Calculated properties

PBEsol run on ZnCoSiO4 (Imma, orthorhombic) finished: V/N = 10 A^3/atom
PBE run on Ga4Sb3Bi (P-43m, cubic), +1.6% (001) biaxial strain finished: volumetric mass density = 5.643 g/cm3, average distance from each atom to its closest neighbor = 2.725 Å, shortest center-to-vertex distance in the Ga coordination polyhedron = 2.718 Å, longest Ga bond length in the first coordination shell = 2.772 Å, (001) out-of-plane strain = -1.436 %
PET-MAD-S 1.6 (machine-learned potential) run on SiSn (R3m) finished: V/N = 27 A^3/atom
vdW-DF-C09 run on Ir2AgCuAl12 (P3m1), at 20 GPa finished: electronic DOS in a window of about ±0.4 eV centered on the Fermi energy = 0.307 states/eV per atom
PET-OMat-S+D3(BJ) (machine-learned potential) run on BP (R-3m, rhombohedral) finished: E_form = -0.4 eV atom⁻¹ [lab value: BP (F-43m): formation enthalpy = -115.5 kJ/mol (298 K, fluorine combustion calorimetry)]
PBEsol run on Ni2GeO4 (Fd-3m), +0.75% biaxial strain in the (001) plane (remark: doubtful) finished: effective mass of electrons = 0.75 m0
PBEsol run on VTaNb4C2N4 (Cm, monoclinic), ε_[100] = -1%, uniaxial finished: electronic DOS in a window of about ±0.4 eV centered on the Fermi energy = 0.464 states/eV per atom, total energy per atom referenced to zero strain = 1.670 meV atom⁻¹, uniaxial normal stress (compression negative) = -4.984 GPa
PET-MAD-S 1.6 (machine-learned potential) run on In3P2As (Pmn21, orthorhombic) finished: longitudinal acoustic velocity (polycrystalline average) = 4.444 km/s, transverse wave speed c_T in a polycrystalline solid = 2.365 km/s, Debye temperature Θ_D from the average sound velocity = 263.6 K
rSCAN run on gamma-CuI (F-43m, cubic) finished: effective mass of electrons = 0.18 m0 [lab value: electron mass = 0.3 m_e (γ, zincblende)]
r²SCAN run on NaHSO4 (P21/c, monoclinic) finished: effective mass of electrons = 0.55 m0
r²SCAN run on Sn2GeSi7 (R3m, rhombohedral) finished: electronic DOS in a window of about ±0.2 eV centered on the Fermi energy = 0.057 states/eV per atom
PBE run on ZnMgO2 (R3m, rhombohedral) finished: wavenumber of the lowest-lying optical phonon at the Brillouin zone centre (negative if imaginary) = 119.1 cm-1, relative permittivity ε_r (electronic contribution, averaged over directions) = 3.827